| Formula | Space group | System | Theory | Remark | Result | measured |
|---|---|---|---|---|---|---|
| SrZn2As2 | P-3m1 | - | HSE06 | - | calculated bandgap energy 1.15 eV | - |
| GdRhAs | I41md | - | r²SCAN | - | formation energy from the elements -1.19 eV atom⁻¹ | - |
| Hf3Ni2ScSi4 | Cm | - | r²SCAN | - | net spin moment 0.00 μ_B/atom | - |
| Mn3NaO6 | Cmcm | - | r²SCAN | the magnetic order is undecided | net spin moment 0.00 μ_B/atom | - |
| AsBaISr | P-3m1 | - | DD-RSH-CAM with spin-orbit coupling | - | calculated DD-RSH-CAM minimum direct gap minus fundamental gap 0.07 eV | - |
| Mn5O24S6 | P-1 | - | r²SCAN | - | atomic volume 13.0 Å^3/atom | - |
| rhombohedral CoLaO3 | - | - | PBEsol | - | formation energy from the elements -2.32 eV atom⁻¹ | formation enthalpy = -1232 kJ/mol (powder, 298.15 K, acid solution calorimetry) |
| LiLa2FeO6 | R-3 | - | PBE | - | formation energy from the elements -2.51 eV atom⁻¹ | - |
| Br2HTlV | Cmcm | - | r2SCAN+U+rVV10 | - | largest site-resolved magnetic moment 1.89 Bohr magnetons; μ_0M_s 0.00 T; ferromagnetic stabilization energy relative to the lowest competing magnetic order -182 meV per magnetic atom | - |
| PbSnF4 | P21/m | - | r²SCAN | - | formation energy from the elements -2.44 eV atom⁻¹ | - |
| simple hexagonal Sn | - | - | r²SCAN | - | formation energy from the elements 0.14 eV atom⁻¹ | Sn (grey, Fd-3m): formation enthalpy = -2 kJ/mol (298 K) |
| CrF4Tl | P4/mbm | - | r2SCAN+U | - | calculated smallest direct band-gap energy Eg,dir 3.27 eV | - |
| O6PdTeZn | P312 | gap: HSE06, wavelength: 589, thickness: 500 | r2SCAN with independent particles and HSE06's gap, at 589 nm | - | refractive index at 589 nm (for photon energies below the direct gap) 2.45; optical birefringence at λ = 589 nm (provided ħω is below the direct bandgap) 0.292 | - |
| AgAlSnS4 | Imma | - | r²SCAN | - | formation energy from the elements -0.71 eV atom⁻¹ | - |
| CHN2Se2 | P21/m | - | r2SCAN+D4 | - | crystallographic density Dx 3.38 g/cm³; decomposition energy ΔEd (compound minus competing phases) 435 meV atom⁻¹ | - |
| CuMn2Se4 | Fd-3m | - | r²SCAN | - | crystallographic density Dx 5.69 g/cm³; decomposition energy ΔEd (compound minus competing phases) -38 meV atom⁻¹; atomisation energy per atom 3.57 eV atom⁻¹; Fermi-level density of states 0.41 per eV per atom | - |
| calcite LuBO3 | R-3c | - | PBEsol | - | net spin moment 0.00 μ_B/atom | - |
| BrHf2NbO6 | Cmcm | - | r2SCAN+rVV10 | - | net spin moment 0.00 μ_B/atom | - |
| Bi4Pt3Th3 | R3m | - | r²SCAN | - | net spin moment 0.00 μ_B/atom | - |
| Li2S | P63/mmc | - | HSE06 | - | calculated smallest direct band-gap energy Eg,dir 4.67 eV | - |
| PrCo2Ge2 | I4/mmm | - | PBE | - | B0 112 GPa | - |
| AgBaF4 | I4/mcm | - | r²SCAN | - | atomic volume 17.7 Å^3/atom | - |
| Co2Cs2O5 | Cmc21 | - | r2SCAN+U | - | atomic volume 19.3 Å^3/atom | - |
| BaCuSe2 | I4/mmm | - | r²SCAN | - | crystallographic density Dx 5.77 g/cm³; atomisation energy per atom 3.97 eV atom⁻¹ | - |
| fergusonite LuNbO4 | C2/c | - | r2SCANh | - | net spin moment 0.00 μ_B/atom | - |
| CsO3V | Pbcm | - | PBE | - | atomic volume 22.9 Å^3/atom | volume = 19.11 Å³/atom (diffraction) |
| ReGaSi | P3212 | - | r²SCAN | - | net spin moment 0.00 μ_B/atom | - |
| CuI2K4O2 | Ibam | - | r2SCAN+rVV10 | - | crystallographic density Dx 3.25 g/cm³; decomposition energy ΔEd (compound minus competing phases) 63 meV atom⁻¹; atomisation energy per atom 3.21 eV atom⁻¹ | - |
| TeO3 | R-3c | - | HSE06 | - | calculated bandgap energy 2.93 eV | optical gap = 3.1 eV (at an unstated temperature, by diffuse reflectance) |
| CoF6FeHe2 | P2/m | double counting: following, kelvin: 600 | PBEsol+DMFT at 600 K | - | DMFT magnetic-ion character of the band-edge states (lesser of the two edge values, 0 if there is no gap or a broad band defines it) 49 % | - |
| Sr3Ni2O4(PO4)2 | C2/m | - | r2SCAN+U | - | atomic volume 12.5 Å^3/atom | - |
| BrClPd | C2/m | - | r2SCAN+rVV10 | - | crystallographic density Dx 4.96 g/cm³; decomposition energy ΔEd (compound minus competing phases) 40 meV atom⁻¹; atomisation energy per atom 2.93 eV atom⁻¹ | - |